DFT results

crystal; space group; system; observed; functional; result
SiSTe; P21/c, monoclinic; -; -; r²SCAN+D3(BJ); "lattice constant a 7.460 Å; lattice constant b 7.687 Å; lattice constant c 6.668 Å; density 3.565 g/cm³; mean distance to the nearest neighbour 2.262 Å; β of the conventional cell 113.8 °"
ordered GaP0.6As0.4; Cm, monoclinic; at 2 GPa; GaP0.6As0.4 (alloy, F-43m) at ambient pressure: band gap = 2.1 eV (300 K); DD-r²SCANH+SOC; theoretical band gap 2.00 eV